Computed values

Within PET-OMAD-S (machine-learned potential), TaPt [Cmcm] (-3% biaxial strain in the (010) plane) (remark: without LO-TO splitting) is found to have an ω_max(Γ) of 217 cm^-1. Within LDA, 1T-PtS₂ [P3̄m1] ((101̄0)-plane biaxial strain: +1.5%) (remark: without LO-TO splitting) is found to have an ω_max(Γ) of 331 cm^-1. In the lab, PtS2 (P-3m1) shows a highest zone-centre phonon of 343 cm⁻¹ (film, Raman). Hg2AsI2 [P-1] was studied in PET-MAD-S 1.6+D3(BJ) (machine-learned potential) (remark: without LO-TO splitting), where its ω_max(Γ) equals 243 cm^-1. Within PBEsol, rhombohedral Ga₅PAsSb₃ [R3m] (remark: without LO-TO splitting) is found to have an ω_max(Γ) of 342 cm^-1. rhombohedral CsLaIn₂I₆ [R3] ((0001)-plane biaxial strain: -0.8%) was studied in r2SCAN (remark: without LO-TO splitting), where its ω_max(Γ) equals 128 cm^-1. Within LDA, trigonal Sn₂S₂SeTe [P3m1] (remark: without LO-TO splitting) is found to have an ω_max(Γ) of 313 cm^-1. alpha-Ga₂O₃ ((101̄0)-plane biaxial strain: -3.6%) was studied in r2SCAN (remark: without LO-TO splitting), where its ω_max(Γ) equals 760 cm^-1. When Ga2O3 (corundum, R-3c) is measured, the highest zone-centre phonon is 686.7 cm⁻¹ (film, Raman scattering). Within BEEF-vdW, cubic Nb₃Rh [Fm3̄m] (remark: without LO-TO splitting) is found to have an ω_max(Γ) of 221 cm^-1. monoclinic In₃GaP₃As [Pm] was studied in r2SCAN (remark: without LO-TO splitting), where its ω_max(Γ) equals 347 cm^-1. CsCl-type CoSi [Pm-3m] (+1% uniaxial strain along [001], other dimensions held) was studied in HSE06 (remark: without LO-TO splitting), where its ω_max(Γ) equals 270 cm^-1. Measurements on unstrained CoSi (B20 cubic, P213) find a highest zone-centre phonon of 423.4 cm⁻¹ (single crystal, 40 K, inelastic neutron scattering). Within PBEsol, trirutile MgTa₂O₆ ((001)-plane biaxial strain: +3%) (remark: without LO-TO splitting) is found to have an ω_max(Γ) of 833 cm^-1. Within SevenNet-l3i5 (machine-learned potential), ZnNbF6 [P312] (remark: without LO-TO splitting) is found to have an ω_max(Γ) of 571 cm^-1. FeTaF6 [Fm-3m] (-1% uniaxial strain along [001]) was studied in r2SCAN (remark: doubtful: the run may have ended in a false, metastable or unconverged electronic or spin state; without LO-TO splitting), where its ω_max(Γ) equals 593 cm^-1. rhombohedral CdZn₄Se₂Te₃ [R3m] was studied in Stillinger-Weber (force field) (remark: without LO-TO splitting), where its ω_max(Γ) equals 306 cm^-1. Cr3Si-type V₃Ge was studied in HSE06 (remark: without LO-TO splitting), where its ω_max(Γ) equals 320 cm^-1. cubic VRuAgZn [F4̄3m] was studied in PBEsol (remark: without LO-TO splitting), where its ω_max(Γ) equals 213 cm^-1.